First-principles data

PET-MAD-S 1.6+D3(BJ) (machine-learned potential) gives ordered WSe₁.₅Te₀.₅ [P2₁/m, No. 11] a bulk elastic modulus of 42 GPa.

PET-OMAD-S (machine-learned potential) gives the (010) surface of HfTa2Nb2C5 [Cm] (6.7 Å film) a surface formation energy of 1.67 J/m².

MACE-MPA-0 (machine-learned potential) gives TiNbAlC [P-6m2, No. 187] a volume of 14.4 Å³/atom.

DFT (PBEsol) predicts that CoPdAs (010) [Pnma, No. 62] (film thickness 3.7 Å) has a N(E) within ~0.2 eV of EF of 0.963 states/eV per atom.

HSE06@PBE gives rutile tin dioxide (001) (film thickness 4.8 Å) an electron affinity of 5.61 eV. When SnO2 (P42/mnm) is measured, the electron affinity is 4.5 eV.

PET-MAD-S 1.6 (machine-learned potential) predicts that GaAl₃Sb₂As₂ [Pm, No. 6] has a polycrystalline P-wave velocity of 4.890 km/s, an aggregate shear-wave velocity VS of 2.786 km/s and a Debye temperature ΘD from the average sound velocity of 311.1 K.

SevenNet-l3i5 (machine-learned potential) gives RbKH₂In₂B₂P₄O₁₈ [P1, No. 1] an aggregate shear-wave velocity VS of 2.884 km/s and a Debye temperature ΘD from the average sound velocity of 408.4 K.

optB88-vdW predicts that ordered Sn₀.₂₅Si₀.₂₅Ge₀.₅ [R3m, No. 160] (remark: doubtful: it includes the strain energy of another functional's geometry) has a formation energy from the elements of 0.12 eV/atom.

HSE06@PBE gives cinnabar mercury telluride (10-10) (film thickness 6.9 Å) a calculated smallest direct gap of 1.294 eV. Measurements on bulk HgTe (F-43m) find a band gap of 0 eV (a semimetal, at an unstated temperature).

rev-vdW-DF2 gives rutile ruthenium(IV) oxide a N(E) within ~0.2 eV of EF of 0.554 states/eV per atom.

r2SCAN meta-GGA gives Ga substituting for Ni in PtNiAl2 [Pmn21] (25% Ga) a N(E) within ~0.4 eV of EF of 0.316 states/eV per atom.

PBE+D3(BJ) predicts that a free-standing 2D crystal of In₃Se₂S [Cm, No. 8] (number of layers: 1) has an electron band mass of 0.21 m₀.

DFT-LDA gives iron (001) [Fm-3m, No. 225] (film thickness 3.4 Å) (remark: doubtful) a N(E) within ~0.2 eV of EF of 2.452 states/eV per atom.

DFT (PBE) predicts that N substituting for O (N_O) (next to 2 Hf and 1 Ti) in ordered Hf₀.₅Ti₀.₅O₂ [I-4m2, No. 119] (1 of 20 replaced) has a total magnetic moment per cell of 1 μB.

r2SCAN+D3(BJ) gives a free-standing 2D crystal of Sb₂SSeTe [R3m, No. 160] (2-layer slab) a cleaving energy of 0.34 J/m².

r2SCAN meta-GGA gives neutral Mn on the Al site (Mn_Al) in C38-type manganese aluminum germanide (24-atom supercell) a N(E) within ~0.4 eV of EF of 0.378 states/eV per atom, a spin polarization near the Fermi level of 13.73 %, a total magnetic moment per cell of 21.5 μB and a highest spin magnetic moment among all atomic sites of 3.774 μB.

PET-OMAD-S (machine-learned potential) gives AgCu [R-3m] a single-crystal elastic constant C44 of 39.34 GPa, a Poisson's ratio (Voigt–Reuss–Hill average) of 0.358, a polycrystalline P-wave velocity of 4.317 km/s, an aggregate shear-wave velocity VS of 2.032 km/s and a Debye temperature ΘD from the average sound velocity of 281.3 K.

r2SCAN meta-GGA gives S substituting for N (site 2 of 3) in Hf3CN2 [P2/m] (1 in 8) a substitution energy of 2.84 eV.

DFT (PBEsol) predicts that InGaScAlO6 [Cm] (remark: doubtful: the cell and its end members may not have kept one structure) has an energy relative to the composition-weighted average of InGaAl₂O₆ and InGaSc₂O₆ in their Cm forms of 39.99 meV per atom.

DFT (PBEsol) predicts that rutile vanadium dioxide [P4₂/mnm, No. 136] has a volume of 9.6 Å³/atom. As measured, it has a volume of 9.77 Å³/atom (diffraction).

DFT (PBE) predicts that a neutral native Hg interstitial (Hgᵢ) in Mg₂Hg [Pnma, No. 62] (24-atom supercell) has a N(E) within ~0.4 eV of EF of 0.329 states/eV per atom.

HSE06 hybrid DFT gives aluminum nitride (001) [Fm-3m, No. 225] (film thickness 10.1 Å) an electron affinity of 1.26 eV. In experiments on AlN (wurtzite, P63mc), the electron affinity is 1.9 eV (298 K).

SevenNet-l3i5+D3(BJ) (machine-learned potential) gives BaSnO₂ [P2₁/c, No. 14] a volume of 19.8 Å³/atom.

DFT-LDA predicts that a free-standing 2D crystal of Sn₂S₂SeTe [Cm, No. 8] (number of layers: 1) (remark: doubtful) has a WF of 5.62 eV.

MACE-MPA-0+D3(BJ) (machine-learned potential) gives Li₂SbNbO₆ (11-20) [R-3, No. 148] (film thickness 7.7 Å) a surface formation energy of 1.42 J/m².

DFT (PBEsol) gives HfZr₇C₂N₆ [Pm, No. 6] a volume of 12.0 Å³/atom.

DFT (PBEsol) gives D022 zirconium trialuminide (100) [I4/mmm, No. 139] (film thickness 7.9 Å) (remark: doubtful: it includes the strain energy of another functional's geometry) a surface formation energy of 1.94 J/m².

DFT-LDA gives the (001) surface of NiSbS [P213] (5.9 Å film) (remark: doubtful: it includes the strain energy of another functional's geometry) a surface formation energy of 0.86 J/m².

rev-vdW-DF2 gives Cu substituting for Sn (3-fold site) in SnZnSeTe [P3m1] (1 in 8) an a-axis lattice constant of 4.128 Å, a c-axis length of 16.27 Å, a doped-site bond distance d_avg, averaged over the 3 nearest neighbours of 2.525 Å and a ΔV/V (per-atom volumes) of -0.969 %.

DFT-LDA gives L12 FeNi₃ a D(EF) of 0.772 states/eV per atom, a mean carrier speed at the Fermi energy of 2.914 10⁵ m/s, a spin polarization near the Fermi level of -61.08 % and a highest spin magnetic moment among all atomic sites of 2.976 μB. Experimentally, FeNi3 (Pm-3m) has an ordered moment of 2.75 μB (for Fe, neutron diffraction).

PBE+D3(BJ) gives a free-standing 2D crystal of HfTiAs₂Br₂ [Pm, No. 6] (number of layers: 1) a ⟨dNN⟩ of 2.595 Å, a vertical distance between the top and bottom atoms of 3.266 Å, an a-axis lattice constant of 3.665 Å and a lattice parameter b of 6.347 Å.

SevenNet-0 (machine-learned potential) gives dihafnium silicide [I4/mcm, No. 140] a volume of 18.8 Å³/atom.